Simulation summary

Within r2SCANh, Sr3W2O9 (C2, no. 5) is found to have a calculated band gap Eg of 4.08 eV.
Within r2SCAN+rVV10, InSbTe3 (P21/m, no. 11) is found to have a total magnetic moment per atom of 0.00 Bohr magnetons per atom.
Within r2SCAN with independent particles and HSE06's gap, at 400 nm, tantalum borate (I41/a, no. 88) (gap: HSE06, wavelength: 400, thickness: 500) is found to have a refractive index n at 400 nm (below the direct band gap) of 2.32 and a double refraction at 400 nm (if that is longer than the direct-gap wavelength) of 0.104.
Within r2SCAN meta-GGA, Ca2Y (P-3m1, no. 164) (remark: the magnetic order is undecided) is found to have a maximum local moment m_max of 0.51 μB, a saturation magnetisation μ_0M_s of 0.00 T, an absolute DOS spin polarization at EF of 0.00 % and an energy change from FM to the most stable non-FM ordering of -4 meV per magnetic atom.
cubic cadmium indium sulfide was studied in r2SCAN meta-GGA, where its calculated density equals 4.80 g/cm^3, its energy relative to competing phases equals -35 meV/atom and its E_coh per atom equals 3.34 eV atom⁻¹. Experiment gives CdIn2S4 (Fd-3m) a density of 5 g/cm³.
Within Boltzmann equation in r2SCAN, GdBO3 (C2/c) (temperature: 300) is found to have a mean ratio of phonon line width to phonon frequency at 300 K (DFT-BTE, r2SCAN) of 1.76 % and an off-diagonal fraction κOD/κL at 300 K (BTE, r2SCAN) of 5.18 %.
Within r2SCAN meta-GGA, ScZr4B4C3 (P-3m1, no. 164) is found to have an orientationally averaged coefficient of linear thermal expansion αL at 300 K from fully quasiharmonic r²SCAN calculations of 5.8 ppm/°C and a fraction of the positive contribution to thermal expansion canceled by modes with negative Grüneisen parameters at 300 K (r2SCAN) of 0.00 %.
Within r2SCAN meta-GGA, BaSr3Ti4O12 (I4mm, no. 107) is found to have a calculated density of 5.34 g/cm^3, an energy relative to competing phases of 5 meV/atom and an E_coh per atom of 6.45 eV atom⁻¹.
Zr3Pt3Sb4 (I-43d, no. 220) was studied in r2SCAN meta-GGA, where its calculated band gap Eg equals 0.93 eV.
calcium metavanadate (C2/m, no. 12) was studied in r2SCAN+U, where its εs equals 18.8. Measurements on it find a static permittivity of 10.2 (powder, microwave dielectric measurement).
Within r2SCAN+rVV10, MoTe2 (Pmn21) (remark: without scattering by electrons; metallic, and in good metals electrons carry most of the heat; the lattice part leaves out scattering by electrons, so may be too high) is found to have a phononic thermal conductivity κph parallel to the crystallographic a axis at 300 K from the BTE at the r2SCAN level of 9.60 W/m·K, a component of the lattice thermal conductivity tensor along b at 300 K (DFT-r2SCAN, BTE) of 12.47 W/m·K, a c-axis lattice thermal conductivity at 300 K from the Boltzmann transport equation with r2SCAN of 1.10 W/m·K, an isotopically pure average lattice thermal conductivity at 300 K (r2SCAN, BTE) of 7.90 W/m·K and a κL along the highest-κ direction at 300 K (r2SCAN, BTE) of 12.47 W/m·K. When MoTe2 (P63/mmc) is measured, the thermal conductivity is 19 W/(m K) (single crystal, in the basal plane, 300 K, beam-offset TDTR) and the thermal conductivity is 2.5 W/(m K) (single crystal, along c, 300 K, TDTR).
Within phonons alone in r2SCAN, at 300 K, Cu7Al (Fm-3m, no. 225) is found to have a r2SCAN electron mean free path at 300 K, including any spin-orbit correction of 24.3 nm and a r2SCAN electron-phonon resistivity at 300 K, SOC-corrected where applicable of 3.53 micro-ohm cm.